Au$_{2}$VCS (space group P$\bar{6}$m2) was studied in SevenNet-0 (machine-learned potential) (remark: doubtful: it relaxed to a cell whose proportions differ from the given one's by over 8%), where its lowest optical phonon at the zone centre (negative if imaginary) equals -338.5 cm⁻¹.

GaAlN$_{2}$ (space group P3m1) (17% unlike-species pairs, P3m1 ordering) was studied in BLYP (remark: doubtful: it includes the strain energy of another functional's geometry), where its energy relative to the P3m1 order with 33% unlike pairs equals 0.379 meV/atom.

SiGe$_{3}$O$_{8}$ (space group Immm) (3 GPa) was studied in GGA-PBEsol, where its volume equals 8.9 Å³ per atom.

MgFeO$_{2}$ (space group Pmmm) was studied in r2SCAN meta-GGA, where its largest spin moment on one atom equals 3.521 μB.

Within DFT-LDA, Ga$_{3}$AlAs$_{4}$ (space group P3m1) (3 GPa) is found to have a hole mass (harmonic mean over directions) of 0.157 m_e.

Mg2GaAl3O8 (space group C2/m) was studied in GGA-PBE, where its lattice constant a equals 10.00 Å, its lattice constant b equals 5.757 Å, its lattice constant c equals 5.842 Å, its density equals 3.958 g/cm³, its mean distance to the nearest neighbour equals 1.867 Å and its β of the conventional cell equals 125.3 °.

Ba$_{2}$ZrTiO$_{6}$ (space group Amm2) (+2% (001) biaxial strain) was studied in PET-OMAD-S (machine-learned potential), where its energy relative to the unstrained cell equals 9.727 meV/atom and its mean in-plane stress, positive in tension equals 5.456 GPa.

TaNbS$_{5}$ (space group Cm) was studied in MACE-MPA-0 (machine-learned potential), where its shear modulus (Hill average) equals 14.15 GPa and its Young's modulus (Hill average) equals 38.08 GPa.

Within GGA-PBEsol, AlB2-type tungsten diboride is found to have a volume of 8.7 Å³ per atom. In experiments on it, the volume is 8.03 Å³/atom (diffraction).

CoCu (space group P$\bar{6}$m2) was studied in GGA-PBEsol, where its energy of formation equals 0.16 eV per atom.

Within r2SCAN meta-GGA, calcium fluoride (space group Pnma) (remark: doubtful: it includes the strain energy of another functional's geometry) is found to have an energy of formation of -4.22 eV per atom. Experimentally, CaF2 (Fm-3m) has a formation enthalpy of -290.2 kcal/mol (298 K).

Within HSE06 hybrid DFT, a sheet of platinum ditelluride is found to have an electron affinity of 3.91 eV.